Simulation summary

According to HSE06, LuAlSi2 [P-3m1, #164] (remark: doubtful) has a N(E) within ~0.2 eV of EF of 0.252 states/eV per atom. At the PBEsol level, CaMgSi2P4 [I-4] (remark: doubtful: the cell and its end members may not have kept one structure) shows a mixing energy relative to MgSiP2 and CaSiP2 in the I-42d structure of 41.24 meV atom⁻¹. At the LDA level, LaScTa2O8 [C2, #5] (remark: doubtful: it includes the strain energy of another functional's geometry) shows a heat of formation of -3.53 eV/atom. According to AM05, Mg2Zn2S3Se [Pm, #6] has a heat of formation of -1.01 eV/atom. According to HSE06, Hf2V3Cr [R-3m, #166] has a N(E) within ~0.2 eV of EF of 0.715 states/eV per atom. At the PBEsol level, CsRbCa2As2 [P4mm, #99] (remark: without LO-TO splitting) shows a top zone-centre optical mode of 220 cm-1. According to BLYP, NiAgIn4 [P4/mmm] (at 6 GPa) has a N(E) within ~0.2 eV of EF of 0.425 states/eV per atom. At the PBEsol level, Cs3RbCl4 [Cmmm, #65] shows a lowest Γ-point phonon frequency excluding acoustic modes (imaginary reported as negative) of 31.76 cm-1, a one-third of the trace of the high-frequency dielectric tensor of 2.477 and a static refractive index n(0) averaged over directions of 1.574. At the r2SCAN level, Co3Ga2B2 [Cmmm, #65] shows a heat of formation of -0.11 eV/atom. According to SG4, Li3TaSSe3 [R3m, #160] (remark: doubtful: it includes the strain energy of another functional's geometry) has a heat of formation of -0.97 eV/atom. According to HISS, VNbC2 [P-6m2, #187] (in the unit cell of TaNbC2) has a N(E) within ~0.2 eV of EF of 0.494 states/eV per atom and an average Fermi velocity of 5.128 10⁵ m/s. At the r2SCAN level, Pb4CdSTe4 [R-3m, #166] (under an applied pressure of 8 GPa) shows a lowest Γ-point phonon frequency excluding acoustic modes (imaginary reported as negative) of 40.33 cm-1. According to r2SCAN, Ir2PtCu2Al3 [Cmm2, #35] has a calculated Eg of 0.00 eV. At the r2SCAN level, CsBrF2 [R-3m] (+1.5% biaxial strain in the (0001) plane, other dimensions held) (remark: without LO-TO splitting) shows a top zone-centre optical mode of 448 cm-1. At the rVV10 level, cinnabar-type HgSe ((11-20) in-plane biaxial strain of -1.5%) (remark: without LO-TO splitting) shows a top zone-centre optical mode of 200 cm-1. Experimentally, unstrained HgSe (F-43m) has a highest zone-centre phonon of 132 cm⁻¹ (far-infrared reflectivity). According to HSE06, TaNb2W3C3 [P3m1, #156] has a N(E) within ~0.2 eV of EF of 0.284 states/eV per atom. According to LDA (VWN), Sr2AuBi [Fm-3m] has a calculated minimum vertical band gap of 0.376 eV. According to PBEsol, MgLa2YN [P4/mmm, #123] (in the unit cell of MgLa2InN) has an average nearest-neighbor distance of 2.592 Å and an average nearest-neighbor distance at the 12-coordinate Y site of 3.459 Å. At the r2SCAN level, In4GaP5 [Imm2, #44] shows a hole effective mass mh* harmonically averaged over directions of 0.195 m0. According to r2SCAN, Mg6InAl [Amm2, #38] has a bulk resistivity at room temperature of 8.4 μΩ-cm. According to rigid-ion Morse (force field), Mg2Zn3O5 [I4/mmm, #139] has a mean atomic volume of 9.2 Å³/atom. At the HSE06 level, SnB2TiS6 [R-3, #148] ((0001) in-plane biaxial strain of -0.5%) shows a calculated Eg of 1.02 eV. According to r²SCAN+rVV10, Zn2WO4 [C2/c, #15] has a calculated Eg of 1.37 eV. According to HSE06, Cd2Zn4SeTe5 [P3m1, #156] has a calculated Eg of 1.22 eV.